Calculated properties

| crystal | space group | functional | result | observed |
|---|---|---|---|---|
| 3C-silicon carbide | - | r²SCAN | bulk modulus B 227 GPa | bulk modulus 220 GPa (β) |
| Al₁₀Cu₂La | Fmmm | r²SCAN | d_NN(Cu–Al) 2.57 Å; shortest Al–Al bond length 2.58 Å; d_NN(La–Al) 3.26 Å | - |
| Al₁₂Ga₆Zn | R3̄ | r²SCAN | hyperbolic bandwidth 0.00 eV; mean imaginary dielectric constant ε₂ due to interband transitions at wavelengths of 800 to 2500 nm 131 | - |
| AuGe₄Pd₂ | R3̄m | r²SCAN | optical dielectric constant (real part, 633 nm) -6.4; imaginary part of the dielectric constant at a wavelength of 633 nm 23 | - |
| Mg₄O₅V | I4/m | r2SCAN+U | magnitude of C_Q(V) 1.29 MHz; position of the highest-frequency peak in the vanadium NQR spectrum 0.276 MHz | - |
| TmCuAl | P-62m | r²SCAN | Fermi-level density of states 0.56 per eV per atom | - |
| La2FeCo3Si4 | P-4m2 | r²SCAN | occupation n_3d per Co atom 7.9; occupied Co 3d band center relative to the Fermi level -2.09 eV; occupation n_3p per Si atom 3.0; occupied Si 3p band center relative to the Fermi level -3.23 eV | - |
| PSc₂Sn | R3̄m | r²SCAN | bulk modulus B 80 GPa | - |
| GeHfO₆Sr₂ | P4/mmm | r²SCAN | G 117 GPa; Young's modulus of elasticity 288 GPa; Poisson's ratio σ 0.23; mass density 6.90 g/cm3; bulk modulus of elasticity 178 GPa; elastic anisotropy index Aᵁ 0.04 | - |
| TiVZn₂ | P4/mmm | r²SCAN | average volume of titanium atoms by Bader partitioning 11.3 Å3; average volume of vanadium atoms by Bader partitioning 13.3 Å3; average volume of zinc atoms by Bader partitioning 16.8 Å3 | - |
| ScMg2Pd3 | Cmmm | r²SCAN | optical dielectric constant (real part, 633 nm) -8.5; imaginary part of the dielectric constant at a wavelength of 633 nm 9.3 | - |
| Ti6FeS2 | P-62m | r2SCAN with spin–orbit coupling | magnetocrystalline anisotropy constant 0.064 MJ/m³; E_MAE 0.052 meV per magnetic atom | - |
| O₁₂PtSc₆ | R3̄ | r²SCAN | magnitude of the spin contribution to the platinum magnetic moment in the presence of SOC 0.00 Bohr magnetons; magnitude of the spin contribution to the oxygen magnetic moment in the presence of SOC 0.00 Bohr magnetons; total spin magnetization with SOC 0.00 μB per formula unit | - |
| B₄CrTi | Immm | r²SCAN | ε″ (interband, 3 eV) 13; ε″ (interband, 5 eV) 9.5 | - |
| Al₂As₄Sr₃ | Pnnm | HSE06 | computed minimum direct band gap 1.30 eV; computed E_g (with SOC) 1.27 eV | - |
| As₂Cu₂O₄Se₂Y | C2/m | r²SCAN | ε″ (interband, 0.5 eV) 14; ε″ (interband, 0.75 eV) 1.4; ε″ (interband, 1 eV) 0.59; ε″ (interband, 1.25 eV) 0.35; ε″ (interband, 1.5 eV) 0.28; ε″ (interband, 2 eV) 4.4 | - |
| Cu2AuAlSe4 | I-42m | r²SCAN | resistivity–mean free path product along the worst axis 21.4 ×10⁻¹⁶ Ω m² | - |
| BBr₂KO₃Zn₂ | R32 | r²SCAN | average QTAIM charge of K 0.86 e; average QTAIM charge of Zn 1.29 e; average QTAIM charge of B 2.42 e; average QTAIM charge of O -1.49 e; average QTAIM charge of Br -0.70 e | - |
| MgCdSe2 | Pc | r2SCAN with spin–orbit coupling | energy separation between the VBM and the split-off band 0.30 eV; valence-band spin splitting Δ_v 27 meV; valence-band linear Rashba/Dresselhaus spin-splitting coefficient 0.44 eV Å; conduction-band spin splitting 0.00 meV; coefficient α of the linear-in-k spin splitting in the conduction band 0.11 eV Å | - |
| C8H10N4 | P21/c | r2SCAN+rVV10 | effective hole mass along a direction tilted 5° from the normal to the b–c plane 1.3 m_0; b-axis hole effective mass 5.2 m_0; m* of holes at 5° from the c-axis 5.8 m_0 | - |
| Ag₃Al₂La | Cmcm | r²SCAN | volume 20.7 Å³/atom | Ag3Al2La (P6/mmm): volume 20.21 Å³/atom (diffraction) |
| La₅SrZn₄ | P4/mmm | r²SCAN | Sr-4d N(E_F) per eV per Sr atom 0.40; La-5d N(E_F) per eV per La atom 1.15; La-4f N(E_F) per eV per La atom 0.11; Zn-3d N(E_F) per eV per Zn atom 0.015 | - |
| Gd2Cu2Cd | P4/mbm | r²SCAN | shortest Cu–Cu bond length 2.54 Å; d_NN(Gd–Cu) 2.90 Å; d_NN(Cu–Cd) 3.00 Å | - |
| barium hexafluorotitanate | R3̄m | r²SCAN | volume 14.3 Å³/atom | - |
| C₈H₁₂ClN₃O₃S | P2₁ | r²SCAN | r2SCAN band gap without spin-orbit coupling 3.12 eV | - |
| Ca₂O₈Sn₃ | C2/m | r²SCAN | b-axis hole effective mass 3.4 m_0; hole eff. mass (23° from a) 8.4 m_0; hole effective mass at 23° from the normal to the ab plane 22 m_0 | - |
| F₅MnV | C2/c | r2SCAN+U | effective DOS N_v (T = 300 K) 5.9e+20 cm^-3; energy separation to the next valence band of the same spin 0.12 eV | - |
| Ag₁₀GaIn₆ | P3̄1m | r²SCAN | optical dielectric constant (real part, 633 nm) -22; imaginary part of the dielectric constant at a wavelength of 633 nm 21 | - |
| In₂MgP₂ | P6₃/mmc | r²SCAN | volume 22.8 Å³/atom | - |
| FeGa₃Sc₂ | P1̄ | r²SCAN | computed band gap E_g 0.00 eV | - |
| BeCdS₂ | Pmc2₁ | r2SCAN with spin–orbit coupling | valence-band spin splitting Δ_v 0.00 meV; conduction-band spin splitting 0.00 meV | - |
| Ta4BC2 | Cmcm | r²SCAN | Fermi-level density of states 0.33 per eV per atom | - |